PBE0 gives Hg3(BO3)2 (space group R-3c, rhombohedral) a volume of 15.1 Å³/atom. In experiments on Hg3(BO3)2 (R-3c), the volume is 13.55 Å³/atom (293 K, diffraction).
r2SCAN+rVV10 predicts that Tl3Mo2Cl9 (space group R3m) has a volume of 25.4 Å³/atom.
r²SCAN predicts that CaMgVN3 (space group Cc, monoclinic) has a volume of 13.5 Å³/atom.
LDA gives Ac2HAsO2 (space group Cm, monoclinic) a volume of 18.9 Å³/atom.
r²SCAN predicts that Zr3CoSi3 (space group C2/m, monoclinic) has a volume of 16.5 Å³/atom.
r2SCAN+rVV10 predicts that RbClF4 (space group P4/mmm) has a volume of 19.6 Å³/atom.
r²SCAN predicts that Sr2LaAlO5 (space group I4/mcm, tetragonal) has a volume of 13.9 Å³/atom.
r²SCAN gives K2PH2 (space group Imm2) a volume of 24.0 Å³/atom.
r²SCAN predicts that PtRh2O4 (space group P2/m, monoclinic) has a volume of 11.7 Å³/atom.
r²SCAN gives L12 YPt3 (space group Pm-3m, cubic) a volume of 17.2 Å³/atom. As measured, it has a volume of 16.84 Å³/atom (diffraction).
r2SCAN+rVV10 gives SrSiH2 (space group P21/m, monoclinic) a volume of 15.5 Å³/atom.
r²SCAN predicts that NdCu2Si2 (space group I4/mmm, tetragonal) has a volume of 16.4 Å³/atom.
PBE0 predicts that zircon-type ZrSiO4 has a volume of 10.9 Å³/atom. In the lab, it shows a volume of 10.91 Å³/atom (diffraction).
PBEsol gives HfMoTe2S2 (space group P3m1, trigonal) a volume of 24.0 Å³/atom.
r²SCAN predicts that La3Te2I5 (space group P21/m, monoclinic) has a volume of 41.9 Å³/atom.
r²SCAN predicts that Y4Ag4O9 (space group Pm, monoclinic) has a volume of 15.5 Å³/atom.